DFT results

TaNb3S2 in P4mm
functional: r2SCAN+rVV10
volume per atom: 17 Å^3/atom

LiRuP$_3$ (lithium ruthenium phosphide) in P6$_3$/mmc
functional: r²SCAN
net magnetization: 0.0 μB/atom

GdPt$_2$Ga$_2$ intermetallic in P4/nmm
functional: r²SCAN
highest magnetic moment on any atom: 7.11 μ_B
net magnetization: 0.00 T
Fermi-level spin polarization magnitude: 0.0 %
E(lowest non-FM order) − E(FM): -7 meV per magnetic atom

K$_2$LiVO$_4$ (potassium lithium vanadium oxide) in C222$_1$
functional: r²SCAN
volume per atom: 15 Å^3/atom
measured: K2LiVO4 (C2/m): volume 15.24 Å³/atom (diffraction)

silver(I) selenide in Pbcm
functional: r2SCAN+D4
net magnetization: 0.0 μB/atom

Cs$_3$NiO$_6$ in Imma
functional: r2SCAN+U
net magnetization: 0.3 μB/atom

Ti4Fe2As3 in Amm2
functional: GGA-PBE
net magnetization: 0.0 μB/atom

VWC$_2$ (vanadium tungsten carbide) in R3m
functional: r²SCAN
formation energy: -0.3 eV per atom

RbLi₂Sb (rubidium lithium antimonide) in Fm3̄m
functional: HSE06
computed smallest valence-to-conduction band separation at the same k-point: 2.12 eV

Li$_3$TaS$_4$ (lithium tantalum sulfide) in Pmn2$_1$
functional: r2SCAN+rVV10
formation energy: -1.4 eV per atom

Li4CaEuPb2 in R-3m
functional: r2SCAN+rVV10
volume per atom: 22 Å^3/atom

caesium tetrachloromercurate in Ama2
functional: HSE06
computed band gap: 4.4 eV

Cu2SiTe3 in Imm2
functional: r²SCAN
net magnetization: 0.0 μB/atom

Cu$_2$MoTe$_4$ (copper molybdenum telluride) in I$\bar{4}$2m
functional: r2SCAN+rVV10
computed E$_g$ (freestanding monolayer): 0.52 eV

U$_3$Cu$_4$Ge$_4$ (uranium copper germanide) in Immm
functional: the free ion's multiplets
theoretical free-ion effective moment per f ion at 300 K: 3.7 μ_B

CePtSi$_2$ (cerium platinum silicide) in P4/nmm
functional: r²SCAN
volume per atom: 20 Å^3/atom
measured: CePtSi2 (Cmcm): volume 18.99 Å³/atom (diffraction)